{"compound": "Be4B", "space_group": "#129", "method": "DFT (LDA)", "energy of formation [eV per atom]": -0.02, "measured": "formation enthalpy -18.8 kcal/mol (298 K)"}
{"compound": "C15 TaCo2", "space_group": "Fd-3m", "method": "DFT-PBEsol", "energy of formation [eV per atom]": -0.27}
{"compound": "AlBr3", "space_group": "#14", "method": "r2SCANh", "energy of formation [eV per atom]": -1.29, "measured": "formation enthalpy -527.2 kJ/mol (monoclinic, 298 K)"}
{"compound": "layered perovskite Nd2Ti2O7", "method": "hybrid DFT (HSE06)", "energy of formation [eV per atom]": -3.44}
{"compound": "CsCl-type PdIn", "method": "LAK", "energy of formation [eV per atom]": -0.52, "measured": "formation enthalpy -122.8 kJ/mol (powder, 320 K, liquid-tin solution calorimetry)"}
{"compound": "CaNb2O6", "space_group": "Pbcn", "method": "PBE+D3", "energy of formation [eV per atom]": -2.90, "measured": "formation enthalpy -2664 kJ/mol (powder, 298.15 K)"}
{"compound": "tetragonal BaMoO4", "method": "HSEsol", "energy of formation [eV per atom]": -2.61, "measured": "formation enthalpy -1550 kJ/mol, or -2.67 eV/atom (scheelite, tetragonal, powder, 298.15 K, solution calorimetry)"}
{"compound": "YIG (Y3Fe5O12)", "method": "vdW-DF2", "energy of formation [eV per atom]": -2.51, "measured": "formation enthalpy -4980 kJ/mol (cubic garnet, powder, 298 K, oxide melt drop solution calorimetry)"}